DFT results

## Mo2WZrS8 [P-6m2], Re_Mo, 1 out of 6
r²SCAN results
remark: doubtful: it includes the strain energy of another functional's geometry
substitution energy E_sub: 1.66 eV

## Ti4Nb4Zn [I4/mmm], neutral Nb-on-Ti antisite, 27-atom cell
optB88-vdW results
density of states N(E) averaged over approximately EF ± 0.4 eV: 1.199 states/eV per atom

## Pb3MgTe2SSe [P1]
MACE-MPA-0 (machine-learned potential) results
V/N: 30.3 A^3/atom

## In2Ag3Au3 [P3m1], (11-20) face, film 7.4 angstroms in thickness
HISS results
work function φ: 4.28 eV

## B2 AlIr, Pb_Ir, 1 out of 16
r²SCAN results
remark: doubtful
substitution energy E_sub: 6.17 eV

## MnTiO4 [Cccm], neutral Vac_Ti, 36 atoms/cell
HSE06 results
remark: doubtful: the result may owe much to the strain of another method's geometry
computed maximum gap around the Fermi energy: 1.297 eV
computed energy gap between occupied and unoccupied states: 1.265 eV

## Pd3CrTi4 [P4/mmm]
PBEsol results
frequency of the lowest Γ-point optical mode (negative values denote imaginary frequencies): 63.20 cm⁻¹

## ZnCu3 [C2/m], neutral Vac_Cu (site 2 of 3), 32 atoms/cell
HSEsol results
density of states N(E) averaged over approximately EF ± 0.4 eV: 0.204 states/eV per atom

## PbY3C [Pm-3m]
HSE06 results
density of states N(E) averaged over approximately EF ± 0.4 eV: 0.388 states/eV per atom

## Rb2AgCoCl6 [P-3m1]
PET-OMat-S (machine-learned potential) results
bulk modulus: 10 GPa

## WLi2F6 [P-31m], neutral Vac_Li, 27 atoms/cell
r²SCAN results
remark: doubtful: the average over energy may be far from the value at the Fermi level itself, and can even change the other way
density of states N(E) averaged over approximately EF ± 0.4 eV: 0.890 states/eV per atom

## GaNiMgSr [R3m], neutral Ga_Ni, 32-atom cell, chemical potentials of the pure elements
r²SCAN results
formation energy E_f: -0.32 eV

## Pb3SSeTe [C2/m], (110) surface, 12.4 Å film
r2SCAN+rVV10 results
electron affinity χ: 3.61 eV

## Al4Mo2Sc [I4/mmm], (101) face, film 4.1 angstroms in thickness
HSE06 results
density of states N(E) averaged over approximately EF ± 0.2 eV: 0.473 states/eV per atom

## Tl4InI5 [Immm]
PBEsol results
computed VBM–CBM gap: 1.44 eV

## CuSn4 [Ccce]
WC results
density of states N(E) averaged over approximately EF ± 0.4 eV: 0.443 states/eV per atom

## GaZn2Hf2 [Cmmm], (110) face, film 8.0 angstroms in thickness
r²SCAN results
surface energy: 2.13 J m-2

## Al5Ni, (110) surface slab, ca. 8 Å thick, outermost aluminum exchanged for cobalt
PBEsol+SOC results
work function φ: 4.51 eV

## double perovskite LaNaCs2Cl6
PBEsol results
unit-cell edge length a: 10.91 Å
ρ_calc: 3.279 g/cm^3
mean nearest-neighbor separation: 2.947 Å
mean interatomic distance between chlorine and its 2 nearest neighbouring atoms: 2.727 Å
measured: a = 10.992 Å (elpasolite (cubic K2NaAlF6 type), powder X-ray diffraction); LaNaCs2Cl6 (elpasolite, Fm-3m): density = 3.26 g/cm³ (single crystal, Ce-doped)

## ZnNiPtTi [I-4m2], (100) face, film 7.6 angstroms in thickness
r2SCAN+rVV10 results
surface energy: 2.46 J m-2

## TaAu5 [P-62m], (10-10) surface, 8.5 Å film
PBEsol results
work function φ: 5.31 eV

## Mg2CaBaP2H2 [Imma]
HSE06 results
formation energy per atom: -0.86 eV atom⁻¹

## MgMnCo3O8 [C2], neutral Mn interstitial, 26-atom cell
PBEsol0 results
total spin moment ms of the cell: 11 μB
largest local spin magnetic moment μ_spin: 3.728 μB

## chalcopyrite-type ZnSiP2
HSE06 results
computed maximum gap around the Fermi energy: 2.005 eV
computed energy gap between occupied and unoccupied states: 2.005 eV
measured: band gap = 2.1 eV (chalcopyrite, earlier experiments on single crystals)